Formula, Space group, System, Theory, Remark, Result, experimental value
triclinic Ir4P11Sn, "P1, #1", far pair, PET-OMAD-S (machine-learned potential), -, pair association energy (negative favors association) -0.256 eV, -
TiTa5, P21/m, "(001) surface, 16.0 Å film", PBEsol, -, theoretical electronic band gap 0.00 eV, -
orthorhombic AuFe3O, "Cmcm, #63", -, r2SCAN, -, electronic DOS in a window of about ±0.4 eV centered on the Fermi energy 0.460 states/eV per atom; electron spin polarization in an energy window around EF -53.21 %; maximum local spin moment 3.197 μ_B, -
orthorhombic ordered Ga0.75Al0.25As0.25Sb0.75, "Pmm2, #25", "Si_Ga (next to 4 Sb), 1 in 12", PBEsol, -, substitution energy E_sub 1.22 eV, -
tetragonal MoRh9Ta2, "P4/mmm, #123", "neutral V_Ta, 48-atom cell", r²SCAN+SOC, -, electronic DOS in a window of about ±0.4 eV centered on the Fermi energy 0.652 states/eV per atom, -
Ni, -, "(111) surface, 6.0 Å film", PBEsol, -, mean NN distance 2.425 angstrom; separation of the film's two opposite outermost atomic planes 3.941 angstrom; minimum atomic pair distance r_min 2.425 angstrom, -
Bi2Te3-type In2Te3, -, "Y_In, 1 in 14", LDA, doubtful: it includes the strain energy of another functional's geometry, substitution energy E_sub -1.87 eV, -
monoclinic Au4Y, "C2/m, #12", "(110) surface, 10.6 Å film", HSE06, -, theoretical electronic band gap 0.00 eV, -
cubic Ag3NaSe4Zr, "P-43m, #215", "neutral Se_Ag, 36-atom cell", PBEsol, -, total magnetic moment per cell 0.998 μ_B; maximum local spin moment 0.208 μ_B, -
rhombohedral BiO3Sr, "R3, #146", "neutral V_Sr (site 2 of 2), 30-atom cell", r2SCAN, -, average outward breathing displacement of the defect's nearest neighbours 0.182 angstrom; maximum host-atom displacement Δr_max 0.366 angstrom, -
trigonal ordered AlP0.25As0.75, "P3m1, #156", "(11-20) surface, 6.0 Å film", r2SCAN, -, surface energy σ 0.86 J/m2, -
FeMnAl2, P4/mmm, "Ni substituting for Fe, 1 in 8", GAM, -, electronic DOS in a window of about ±0.4 eV centered on the Fermi energy 0.949 states/eV per atom; electron spin polarization in an energy window around EF -57.69 %, -
AgBC4N4, P-43m, "Al substituting for B, 1 in 4", r2SCAN, -, substitution energy E_sub -0.09 eV, -
ZrNb2C3, Immm, "(010) surface, 6.8 Å film", HSE12s+SOC, doubtful, work function Φ 3.32 eV, -
In7As5Sb2, I-4m2, "Sn substituting for In (site 4 of 4), 1 in 14", PBEsol, -, theoretical occupied-unoccupied gap 0.000 eV, -
rhombohedral At2Pb, "R-3m, #166", "sheet, 1 layer", r²SCAN+rVV10, -, valence band maximum below the vacuum level 6.11 eV, -
Li3Ba2TaN4, C2/c, "(001) surface, 19.2 Å film", PBEsol, -, theoretical electronic band gap 1.74 eV, -
triclinic Ag3Cu3P2S8, "P1, #1", -, HSE06, -, theoretical largest energy gap near the Fermi level 2.392 eV; theoretical occupied-unoccupied gap 2.392 eV, "Ag1.5Cu1.5PS4 (alloy, Pmn21): band gap 2.37 eV (diffuse reflectance)"
orthorhombic Cl5RbSn2, "Fmmm, #69", "Sb_Sn, 1 in 8", r2SCAN, -, lattice parameter a 11.79 angstrom; unit-cell edge length b 11.52 angstrom; lattice parameter c 14.22 angstrom; average bond length at the dopant site (8 nearest neighbors) 3.127 angstrom; relative variation of the volume per atom 2.667 %, -
monoclinic ordered CdS0.25Se0.75, "C2/m, #12", -, HISS, "doubtful: the average over energy may be far from the value at the Fermi level itself, and can even change the other way", electronic DOS in a window of about ±0.4 eV centered on the Fermi energy 0.027 states/eV per atom, -
monoclinic Ba4I4Te, "C2/m, #12", -, BEEF-vdW, doubtful: it includes the strain energy of another functional's geometry, formation energy -1.75 eV/atom, -
tetragonal ordered Cs0.25Rb0.25K0.5CaSb, "I4mm, #107", -, HSEsol, doubtful: it includes the strain energy of another functional's geometry, mixing energy relative to RbKCa2Sb2 and CsKCa2Sb2 in the P4mm structure 0.219 meV per atom, -
orthorhombic ordered Ir2Si0.5Ge0.5, "Pmn2_1, #31", -, r2SCAN, -, mean interatomic distance between germanium and its 7 nearest neighbouring atoms 2.518 angstrom, -
rutile-type O2Ru, -, "N_O, 12.5% N", r2SCAN, -, electronic DOS in a window of about ±0.4 eV centered on the Fermi energy 0.616 states/eV per atom, -